* Li2AgF6 in P4_2/mnm: r²SCAN atomic volume 11.2 Å^3/atom
* Ca2As3 in P2/c: r²SCAN atomic volume 24.1 Å^3/atom
* CoRuGa in P63/mmc: OFR2 atomic volume 12.6 Å^3/atom
* Sc2SnN in P6_3/mmc: r2SCAN+rVV10 atomic volume 16.8 Å^3/atom
* Al2SiTe in I-42d: HSE06 atomic volume 26.4 Å^3/atom
* Ca2SnSe4 in Cmmm: r2SCAN+rVV10 atomic volume 28.2 Å^3/atom
* germanium(II) sulfide in Cmcm: r2SCAN+rVV10 atomic volume 20.1 Å^3/atom [experiment: GeS (Pnma): volume = 20.54 Å³/atom (diffraction)]
* AgTe5 in Cmcm: r²SCAN atomic volume 30.0 Å^3/atom